Calculations on the point defect Cu_Zn in Mg₅ZnGa₂ intermetallic (space group #194) (substitution level 1/6) with N12 (remark: doubtful: it includes the strain energy of another functional's geometry) yield a substitution energy E_sub of -0.3 eV. With BEEF-vdW, we obtain for the (010) face of cesium aluminum antimonide Cs₆AlSb₃ (space group #11) (thickness t = 12.9 Å) an ionization potential (IP) of 2.6 eV. Calculations on the (001) surface of AgSn2Bi (space group P21/m) (11.1 Å film) with PBEsol yield a vacuum work function of 4.1 eV. With optB88-vdW, we obtain for the neutral point defect V_In (3-fold site) in IrIn₃ intermetallic (space group #63) (In-rich case, periodic cell with 24 atoms) (remark: doubtful: it includes the strain energy of another functional's geometry) a formation energy of 1.2 eV. Calculations on Pb substituting for Al in Sr2PdZnAl6 (space group R-3) (1 in 24) with HSE06 yield a density of states within about 0.4 eV of the Fermi energy of 0.255 states/eV per atom. With r2SCAN, we obtain for the zirconium nickel silicide Zr₃Ni₂Si₄ (space group #12) a unit-cell parameter a of 9.688 angstrom, a b lattice parameter of 3.919 angstrom, a length of lattice vector c of 7.670 angstrom, a density ρ of 6.056 g/cm3, a mean nearest-neighbour distance of 2.407 angstrom and a ∠(a, c) of the conventional cell of 108.6 degrees. Calculations on the (112̄0) face of potassium calcium bromide (KCaBr₃) (space group #148) (thickness t = 7.6 Å) with WC yield an E_vac − E_CBM of 2.4 eV. With r2SCAN, we obtain for a neutral Ta vacancy in Ti6TaSiC4 (space group P-6m2) (48-atom cell) a density of states within about 0.4 eV of the Fermi energy of 0.383 states/eV per atom. With rVV10, we obtain for the point defect Cl_Se (site 4 of 5) in zirconium platinum selenide Zr₂Pt₃Se₁₀ (space group #164) (substitution level 1/30) a density of states within about 0.4 eV of the Fermi energy of 0.245 states/eV per atom. With vdW-DF2, we obtain for the (100) K₄OBr₂ surface (space group #139) (thickness t = 7.7 Å) (remark: doubtful: it includes the strain energy of another functional's geometry) a γ_surf of 0.3 J m-2. Calculations on the (110) face of yttrium cobalt telluride Y₃CoTe (space group #11) (thickness t = 10.4 Å) with LDA yield a vacuum work function of 3.5 eV. Calculations on the (0001) face of IrRh₃Cu₃ intermetallic (space group #176) (thickness t = 10.8 Å) with PBEsol yield a density of states within about 0.2 eV of the Fermi energy of 1.147 states/eV per atom. With SCAN+rVV10, we obtain for the (001) Pb₃SeTe₂ surface (space group #129) (thickness t = 18.8 Å) an ionization potential (IP) of 4.6 eV. Calculations on the (11-20) surface of FrLuS2 (space group R-3m) (4.0 Å film) with PBEsol yield an E_vac − E_CBM of 2.2 eV. Calculations on the point defect In_Mg (4-fold site) in rubidium magnesium antimonide RbMg₄Sb₃ (space group #166) (substitution level 1/16) with r2SCAN (remark: doubtful: the moment doesn't fit the electron count, so bands are partly filled on this k-mesh) yield a calculated HOMO-LUMO gap of 0.000 eV. With PBEsol+DMFT, we obtain for the potassium chromium sulfide KCr₅S₈ (space group #12) (remark: not the ground state) a largest lasting magnetic moment of any d shell in the paramagnetic regime of 3.066 Bohr magnetons and a largest instantaneous d-shell moment m_inst of 3.285 Bohr magnetons. Calculations on barium trisulfide (BaS₃) (space group #41) with HISS+SOC yield a calculated minimum direct band gap of 2.652 eV. Measurements on BaS3 (P-421m) find an optical gap of 2.6 eV (give or take 0.1, at room temperature, from a Tauc plot of transmittance, on a polycrystalline film). Calculations on Pd₂TiSiGe (space group #107) with PBEsol yield a density of states within about 0.4 eV of the Fermi energy of 0.677 states/eV per atom. With r²SCAN+rVV10, we obtain for the neutral point defect V_Se (site 3 of 5) in GaIn₇Te₃Se₅ (space group #156) (pure-element reservoirs, 48-atom supercell) (remark: doubtful: it includes the strain energy of another functional's geometry) a formation energy of 2.8 eV. With HSE06, we obtain for the (101̄0) face of Sc₄RhPd₂Au intermetallic (space group #166) (thickness t = 4.0 Å) (remark: doubtful: it includes the strain energy of another functional's geometry) a γ_surf of 1.5 J m-2. With r²SCAN+rVV10, we obtain for Sc2FeAl4Ge2 (space group I4/mmm) a density of states within about 0.2 eV of the Fermi energy of 0.425 states/eV per atom. Calculations on the point defect Mn_Fe (site 1 of 2) in ferric chloride (FeCl₃) (space group #1) (substitution level 1/8) with rVV10 yield a unit-cell parameter a of 3.688 angstrom, a b lattice parameter of 6.966 angstrom, a length of lattice vector c of 8.883 angstrom, an average distance from the dopant site to its 4 nearest neighbors of 2.282 angstrom and a per-atom volume change ΔV/V_0 of -1.155 %. With HSE06, we obtain for the neutral point defect V_Si (site 3 of 4) in Sn₂GeSi₂ (space group #1) (pure-element reservoirs, 30-atom supercell) (remark: doubtful: it includes the strain energy of another functional's geometry) a formation energy of 3.1 eV. With MACE-MPA-0 (machine-learned potential), we obtain for Y2FeGa6 (space group Fm-3m) a bulk modulus B of 78 GPa. Calculations on the neutral point defect V_Ni in NiO₂F (space group #20) (pure-element reservoirs, 32-atom supercell) with r2SCAN (remark: doubtful: the cells may be in different spin or electronic states, so their differences needn't come from the stated change) yield a formation energy of 0.3 eV. With HSE06, we obtain for the (112̄0) face of Au₂Cu₂Sn₃Bi intermetallic (space group #156) (thickness t = 8.6 Å) (remark: doubtful: it includes the strain energy of another functional's geometry) a γ_surf of 0.7 J m-2. With PBEsol+DMFT, we obtain for Mn₃Ga₄ intermetallic (space group #166) a largest lasting magnetic moment of any d shell in the paramagnetic regime of 2.709 Bohr magnetons and a largest instantaneous d-shell moment m_inst of 3.065 Bohr magnetons. Calculations on the point defect Si_C (next to 6 V) in tantalum niobium vanadium carbide Ta₂Nb₂V₃C₇ (space group #166) (x_Si = 4.76%) with HSE03 yield a density of states within about 0.4 eV of the Fermi energy of 0.386 states/eV per atom. With PBEsol, we obtain for hexagonal barium bromide (space group #189) a volume per atom of 33 Å³/atom. In the lab, BaBr2 (Pnma) shows a volume of 33.90 Å³/atom (diffraction). With r²SCAN+rVV10, we obtain for Sb substituting for Pb (5-fold site) in Cs3NaPb4 (space group P21/m) (1 in 16) a calculated HOMO-LUMO gap of 0.000 eV. With optB88-vdW, we obtain for the (100) face of hafnium phosphide Hf₃P (space group #82) (thickness t = 10.6 Å) a density of states within about 0.2 eV of the Fermi energy of 0.847 states/eV per atom. With HISS, we obtain for the (110) surface of PdNiSb (space group F-43m) (8.3 Å film) a vacuum work function of 4.9 eV.